First-principles data

Within PET-MAD-S 1.6 (machine-learned potential), LiN3 (C2/m) is found to have a V/N of 10.7 Å³/atom.
Hf$_{2}$Pt$_{2}$AlSb (I$\bar{4}$2d) was studied in DFT (r2SCAN), where its V/N equals 20.4 Å³/atom.
TiMo$_{2}$NbC$_{4}$ (C2/m) was studied in DFT-PBEsol, where its V/N equals 10.3 Å³/atom.
Within DFT-PBEsol, SrLaTeSe (R3m) is found to have a V/N of 31.0 Å³/atom.
Cs2KI3 (P-3m1) was studied in hybrid DFT (HSE06), where its V/N equals 54.7 Å³/atom.
Within SevenNet-0 (machine-learned potential), AlB2-type VB$_{2}$ (P6/mmm) is found to have a V/N of 7.9 Å³/atom. Experiment gives it a volume of 7.93 Å³/atom (295 K, diffraction).
TiIn$_{2}$ (Cmmm) was studied in SevenNet-0 (machine-learned potential), where its V/N equals 20.8 Å³/atom.
Cu4Zn2SiGeSe6Te2 (Pm) was studied in PET-MAD-S 1.6 (machine-learned potential), where its V/N equals 22.8 Å³/atom.
Ba6Se4S (C2/m) was studied in SOGGA11, where its V/N equals 39.5 Å³/atom.
Pd$_{3}$ZnIn$_{2}$ (P4/mmm) was studied in SevenNet-l3i5 (machine-learned potential) (remark: doubtful: it relaxed to a cell whose proportions differ from the given one's by over 8%), where its V/N equals 17.0 Å³/atom.
Within DFT-PBEsol, PtCu5Ni (P1) is found to have a V/N of 11.8 Å³/atom.
Within DFT-PBEsol, Zn2InSb2 (P-3m1) is found to have a V/N of 24.3 Å³/atom.
ZnInNO (Pca2$_{1}$) was studied in MACE-MPA-0 (machine-learned potential), where its V/N equals 14.3 Å³/atom.
Within DFT (r2SCAN), YGaSe$_{2}$ (R3m) is found to have a V/N of 26.3 Å³/atom.
Within EAM (force field), Ti$_{2}$W (I4/mmm) is found to have a V/N of 17.0 Å³/atom.
Within r2SCANh, BaSrAl$_{4}$O$_{8}$ (P1) is found to have a V/N of 14.3 Å³/atom.
Within PET-MAD-S 1.6 (machine-learned potential), Ir$_{2}$Rh (I4$_{1}$/amd) is found to have a V/N of 14.1 Å³/atom.
Within hybrid DFT (HSE06), Ti$_{3}$Cu$_{2}$In$_{3}$ (P$\bar{6}$2m) is found to have a V/N of 17.3 Å³/atom.
Ca$_{2}$V$_{2}$O$_{7}$ (C2/m) was studied in DFT (LDA), where its V/N equals 14.1 Å³/atom.
Within hybrid DFT (HSE06), MgCd$_{4}$SeTe$_{4}$ (Cm) is found to have a V/N of 33.7 Å³/atom.
MgZnLa2Sn2 (Immm) was studied in hybrid DFT (HSE06), where its V/N equals 27.6 Å³/atom.
Ti$_{2}$PtCuAl$_{2}$ (P$\bar{6}$m2) was studied in DFT-PBEsol, where its V/N equals 14.7 Å³/atom.
Within hybrid DFT (HSE06), ordered AgCl$_{0.5}$Br$_{0.5}$ (Fmm2) is found to have a V/N of 32.9 Å³/atom.
Within DFT (r2SCAN), InGaAl3As5 (Cm) is found to have a V/N of 23.9 Å³/atom.
Within DFT (r2SCAN), GaI2 (C2) is found to have a V/N of 43.4 Å³/atom. Experiment gives GaI2 (R3c) a volume of 39.97 Å³/atom (diffraction).
Within PET-OMat-S (machine-learned potential), TiMoAl$_{2}$ (Imm2) is found to have a V/N of 15.7 Å³/atom.
Within DFT-PBEsol, Na$_{2}$MoCl$_{2}$F$_{4}$ (C2/m) is found to have a V/N of 18.7 Å³/atom.
Within DFT (r2SCAN), ZrSSe (Pnma) is found to have a V/N of 21.9 Å³/atom.
HfZrNb2Sn2 (Fmm2) was studied in PET-OMat-S (machine-learned potential), where its V/N equals 21.3 Å³/atom.
Hf$_{5}$Te$_{4}$ (I4/m) was studied in DFT-PBEsol, where its V/N equals 23.3 Å³/atom.
RhCo$_{8}$ (I4/mmm) was studied in DFT-PBEsol, where its V/N equals 10.9 Å³/atom.
Ge4Zn2O4Br3Cl (P1) was studied in rev-vdW-DF2, where its V/N equals 18.7 Å³/atom.